## Ni2 Pt1 (I4/mmm, No. 139)
SevenNet-l3i5 (machine-learned potential) results
frequency of the lowest Γ-point optical mode (negative values denote imaginary frequencies): 112.2 cm-1

## ordered InP0.5Sb0.5 (P-4m2, No. 115), sheared by +1.2% between the [100] and [001] axes
PET-OMat-S (machine-learned potential) results
frequency of the lowest Γ-point optical mode (negative values denote imaginary frequencies): 51.24 cm-1

## Al2 Ga3 N6 Y1 (P3m1, No. 156)
PET-MAD-S 1.6 (machine-learned potential) results
frequency of the lowest Γ-point optical mode (negative values denote imaginary frequencies): 30.43 cm-1

## ordered Sn0.5Si0.5O2 (P321, No. 150)
MACE-MPA-0 (machine-learned potential) results
frequency of the lowest Γ-point optical mode (negative values denote imaginary frequencies): -86.11 cm-1

## T2-phase NaNbO3
GGA-PBEsol results
remark: doubtful
frequency of the lowest Γ-point optical mode (negative values denote imaginary frequencies): -155.9 cm-1

## As1 Ga2 In2 N3 (Pm, No. 6)
GGA-PBE results
frequency of the lowest Γ-point optical mode (negative values denote imaginary frequencies): 71.08 cm-1

## Al1 As3 Ga2 (Imm2, No. 44), +4.5% biaxial strain parallel to (001), zero out-of-plane strain
PET-OMat-S (machine-learned potential) results
frequency of the lowest Γ-point optical mode (negative values denote imaginary frequencies): 80.17 cm-1

## Bi1 Na3 O4 (I-42m, No. 121)
PET-OMat-S (machine-learned potential) results
frequency of the lowest Γ-point optical mode (negative values denote imaginary frequencies): 135.3 cm-1

## 4H-SnS2, +1.6% biaxial strain parallel to (0001), zero out-of-plane strain
PBE+D3(BJ) results
frequency of the lowest Γ-point optical mode (negative values denote imaginary frequencies): 27.50 cm-1
average electronic part of the relative permittivity: 7.896
experimental value: unstrained SnS2 (P-3m1): electronic permittivity 7.6 (in the basal plane)

## Ag1 Cl1 (I41/amd, No. 141)
GGA-PBEsol results
frequency of the lowest Γ-point optical mode (negative values denote imaginary frequencies): 19.43 cm-1

## Br12 Hf1 W1 Zr2 (R-3m, No. 166)
PET-MAD-S 1.6 (machine-learned potential) results
frequency of the lowest Γ-point optical mode (negative values denote imaginary frequencies): -44.85 cm-1

## Mg2 O3 Zn1 (P-3m1, No. 164), -3% uniaxial deformation along [0001]
GGA-PBE results
frequency of the lowest Γ-point optical mode (negative values denote imaginary frequencies): 145.8 cm-1

## Ge3 S2 Se1 (P-3m1, No. 164)
GGA-PBE results
frequency of the lowest Γ-point optical mode (negative values denote imaginary frequencies): -118.3 cm-1

## BN, sheet, +2.4% uniaxial strain along a shortest lattice vector
DFT-LDA results
frequency of the lowest Γ-point optical mode (negative values denote imaginary frequencies): 823.3 cm-1

## Lu1 O8 Ta2 Y1 (P2, No. 3)
MACE-MPA-0 (machine-learned potential) results
frequency of the lowest Γ-point optical mode (negative values denote imaginary frequencies): 56.51 cm-1

## As1 Br1 Na4 (I4/mmm, No. 139)
GGA-PBE results
remark: doubtful
frequency of the lowest Γ-point optical mode (negative values denote imaginary frequencies): -45.78 cm-1

## BaAg2O2 (P-3m1)
GGA-PBE results
frequency of the lowest Γ-point optical mode (negative values denote imaginary frequencies): 51.74 cm-1

## B2 Co1 Pd1 (Pmn21, No. 31)
PET-OMat-S (machine-learned potential) results
frequency of the lowest Γ-point optical mode (negative values denote imaginary frequencies): 132.0 cm-1

## ordered InSe0.5S0.5, 2D slab
GGA-PBE results
frequency of the lowest Γ-point optical mode (negative values denote imaginary frequencies): 65.82 cm-1

## Cd2 Se1 Te2 Zn1 (P3m1, No. 156), biaxially strained by +1.5% in the (0001) plane
r2SCAN meta-GGA results
frequency of the lowest Γ-point optical mode (negative values denote imaginary frequencies): 32.33 cm-1

## Au1 Cu1 Sn2 (Pmma, No. 51)
DFT-LDA results
frequency of the lowest Γ-point optical mode (negative values denote imaginary frequencies): 24.54 cm-1

## ordered Hf0.5Ti0.5O2 (P21/c, No. 14)
PET-MAD-S 1.6 (machine-learned potential) results
frequency of the lowest Γ-point optical mode (negative values denote imaginary frequencies): -150.2 cm-1

## Ba1 Ga2 Pb2 Zr1 (Amm2, No. 38)
PET-OMat-S (machine-learned potential) results
frequency of the lowest Γ-point optical mode (negative values denote imaginary frequencies): 29.96 cm-1

## Na3Cd (Fm-3m)
DFT-LDA results
frequency of the lowest Γ-point optical mode (negative values denote imaginary frequencies): 93.21 cm-1